CdHgSe2 in P-4m2, 3 + 3 superlattice
functional: DFT (r2SCAN)
volume: 29.3 Å³/atom

La₂AgAuIn₆ in #99, 1/1 superlattice
functional: vdW-DF3-opt1
volume: 25.0 Å³/atom

Ir₂Ni₄Al₂C in #123
functional: DFT (LDA)
volume: 11.4 Å³/atom

BaSrLa₂N₂O₂ in #160, 2/2 superlattice
functional: BEEF-vdW
volume: 19.4 Å³/atom

Re2AlGaSi2 in P21/m, 2 + 2 superlattice
functional: r2SCAN-L
volume: 13.6 Å³/atom

CuInSeS in #81, 2/2 superlattice
functional: DFT (PBEsol)
volume: 22.4 Å³/atom

YNi2SiGe in P4/nmm, 1 + 1 superlattice
functional: DFT (r2SCAN)
volume: 15.2 Å³/atom

Y₃PTe₂ in #164
functional: MACE-MPA-0 (machine-learned potential)
volume: 26.9 Å³/atom

cadmium selenide in #225
functional: DFT (LDA)
volume: 21.5 Å³/atom
experiment: CdSe (P63mc): volume = 28.05 Å³/atom (diffraction)

VMoWSi3C6 in P3m1, 1 + 1 superlattice
functional: PET-MAD-S 1.6 (machine-learned potential)
volume: 11.3 Å³/atom

TaNb3Co4 in I4mm
functional: DFT (r2SCAN)
volume: 14.1 Å³/atom

MnMoIr6 in P-3m1, 2 + 2 superlattice
functional: DFT (PBEsol)
volume: 13.9 Å³/atom

D022 titanium trialuminide
functional: DFT (PBEsol)
volume: 15.6 Å³/atom

Y₂Co₃Ru₃Ni₄ in #191, 2/2 superlattice
functional: PET-OMat-S (machine-learned potential)
volume: 14.7 Å³/atom

Pb₃SnSe₄ in #12
functional: DFT (r2SCAN)
volume: 29.0 Å³/atom

LaAg₂Pb₂ in #139
functional: PET-OMat-S (machine-learned potential)
volume: 27.2 Å³/atom

BaSrAu₂Si₂ in #187, 4/4 superlattice
functional: SevenNet-l3i5 (machine-learned potential)
volume: 26.5 Å³/atom

Ta2Pd in P4/nmm
functional: DFT (PBEsol)
volume: 16.6 Å³/atom

KRuO₃ in #221
functional: CHGNet 0.3.0 (machine-learned potential)
volume: 12.2 Å³/atom

Rb₂Cu₂SSe in #38
functional: PET-MAD-S 1.6 (machine-learned potential)
volume: 31.6 Å³/atom

Zn₂SSe in #122
functional: PET-OMat-S (machine-learned potential)
volume: 21.8 Å³/atom

HfGe in #62
functional: SevenNet-l3i5 (machine-learned potential)
volume: 18.4 Å³/atom

HfPtCo₂Ni₂ in #115, 2/2 superlattice
functional: DFT (PBEsol)
volume: 12.4 Å³/atom

Y₄CdAuZn₂ in #25, 1/1 superlattice
functional: DFT (PBEsol)
volume: 22.7 Å³/atom